Calculated properties

With r2SCAN, we obtain for Ag3YGa2Se6 [I-4, #82] a volume of 26.7 Å³ per atom.
With LDA, we obtain for SrCuSb [P4/nmm, #129] a volume of 23.9 Å³ per atom.
Calculations on Pt5Au3 [R-3m, #166] with EAM (force field) yield a volume of 15.7 Å³ per atom.
Calculations on C4H8N10O8 [P-1, #2] (at p = 6 GPa) with r2SCAN+D3(BJ) yield a volume of 7.9 Å³ per atom. When C4H8N10O8 (P-1) at ambient pressure is measured, the volume is 9.79 Å³/atom (296 K, diffraction).
With rev-vdW-DF2, we obtain for CuS2 [R-3m, #166] a volume of 16.1 Å³ per atom. Measurements on CuS2 (P21) find a volume of 15.50 Å³/atom (293 K, diffraction).
Calculations on Ga3AlTeSe3 [P3m1, #156] (at p = 3 GPa) with r2SCAN+D3(BJ) yield a volume of 24.1 Å³ per atom.
With r2SCAN, we obtain for BaSnHf2O6 [Pmm2, #25] a volume of 14.3 Å³ per atom.
Calculations on Rb3NbSe3Te [Cc, #9] with PBEsol yield a volume of 36.5 Å³ per atom.
With LDA, we obtain for Na2CdBr4 [Cmmm, #65] (uniaxial [001] strain of -0.75%) a volume of 26.8 Å³ per atom.
Calculations on CuAlF4 [P-43m, #215] (at p = 6 GPa) with PBEsol yield a volume of 12.5 Å³ per atom.
With PBEsol, we obtain for In7AlSb8 [Pmm2] a volume of 26.2 Å³ per atom.
Calculations on LiFeBr2I2 [C2] with r2SCAN yield a volume of 36.2 Å³ per atom.
Calculations on TiNb3W3Al [R3] (+1.5% uniaxial strain along [11-20]) with PBEsol yield a volume of 16.4 Å³ per atom.
Calculations on BaCu2O2 [I41/amd] with rigid-ion Morse (force field) (remark: doubtful: it relaxed to a cell whose proportions differ from the given one's by over 8%) yield a volume of 16.0 Å³ per atom. In experiments on it, the volume is 16.48 Å³/atom (diffraction).
Calculations on Tl2FeFCl3 [Immm] with PBEsol (remark: not the ground state) yield a volume of 23.1 Å³ per atom.
Calculations on MnTiZr6 [P-6m2, #187] with MACE-MPA-0 (machine-learned potential) yield a volume of 21.6 Å³ per atom.